Calculated properties

Al5C3N (space group P63mc), +3% biaxial strain in the (10-10) plane by GGA-PBEsol → static permittivity 16.6
SrPb<sub>5</sub>Te<sub>6</sub> (space group C2/m), at 3 gigapascals by GGA-PBEsol (remark: doubtful) → static permittivity 65.1
TiSi3C4 (space group Pmm2), -0.5% biaxial strain in the (001) plane by r2SCAN+D3(BJ)-ATM → static permittivity 13.7
YScInGaN<sub>4</sub> (space group Pm) by r²SCAN → static permittivity 12.5
BaCa<sub>2</sub>P<sub>2</sub> (space group P-3m1), +1.5% uniaxial strain parallel to [11-20] by r²SCAN → static permittivity 14.3
MgCd<sub>3</sub>SeTe<sub>3</sub> (space group Pmm2), -1% uniaxial strain parallel to [010] by r²SCAN → static permittivity 9.7
MgY<sub>2</sub>SiO<sub>6</sub> (space group I4/m) by GGA-PBEsol → static permittivity 28.0
Cs<sub>2</sub>LiAlCl<sub>6</sub> (space group Fm-3m), at 1 gigapascals by r²SCAN → static permittivity 13.8
BeInAlSe<sub>3</sub>S (space group P1) by GGA-PBEsol → static permittivity 9.8
BaMg<sub>2</sub>As<sub>2</sub>O<sub>8</sub> (space group R-3) by GGA-PBEsol → static permittivity 11.9
Al<sub>2</sub>S<sub>2</sub>Te (space group I4<sub>1</sub>md) by GGA-PBEsol → static permittivity 8.5
LuTiSbO<sub>6</sub> (space group P312), keeping the LuHfSbO<sub>6</sub> lattice by GGA-PBEsol (remark: doubtful: two programs disagree under PBEsol) → static permittivity 31.7
K<sub>2</sub>LaYO<sub>4</sub> (space group P2/m), shear strain of +2.25% between the [010] and [001] directions by r²SCAN → static permittivity 16.1
Bi<sub>2</sub>GeO<sub>5</sub> (space group Cmc2<sub>1</sub>), -0.75% biaxial strain parallel to (100) by GGA-PBEsol → static permittivity 31.5
MgLu2HfO6 (space group R-3) by GGA-PBEsol → static permittivity 15.6
Ge<sub>2</sub>N<sub>2</sub>O (space group Cmc2<sub>1</sub>), +1.6% biaxial strain parallel to (001) by GGA-PBEsol → static permittivity 7.7
Ca<sub>2</sub>ZnO<sub>2</sub>ClBr (space group I4mm) by GGA-PBEsol → static permittivity 16.1
argutite (GeO<sub>2</sub>), shear strain of +1.5% between the [001] and [110] directions by SOGGA11 → static permittivity 14.9 [observed: unstrained GeO2 (P42/mnm): static permittivity 14.5 (single crystal, in the basal plane, infrared reflectance)]
Zn<sub>2</sub>SiO<sub>4</sub> (space group I-42d), at 9 gigapascals by GGA-PBEsol → static permittivity 11.2 [observed: Zn2SiO4 (willemite) at ambient pressure: static permittivity 6.6 (ceramic, millimeter-wave frequency)]
Cs<sub>3</sub>RbAu<sub>2</sub>P<sub>2</sub> (space group Pm) by r²SCAN (remark: doubtful) → static permittivity 14.2
Mg<sub>3</sub>Te<sub>2</sub>S (space group Cc), +0.75% biaxial strain parallel to (001) by GGA-PBEsol → static permittivity 8.0
BaSr2Zn3O6 (space group C2), at 6 GPa by r²SCAN → static permittivity 11.9
Na<sub>3</sub>Ba<sub>3</sub>P<sub>2</sub>Sb (space group P-62m) by r2SCAN+D4 (remark: doubtful) → static permittivity 19.4
BeMg<sub>2</sub>Zn<sub>2</sub>Te<sub>5</sub> (space group R3m), -2.4% uniaxial strain parallel to [1-100] by r²SCAN → static permittivity 8.9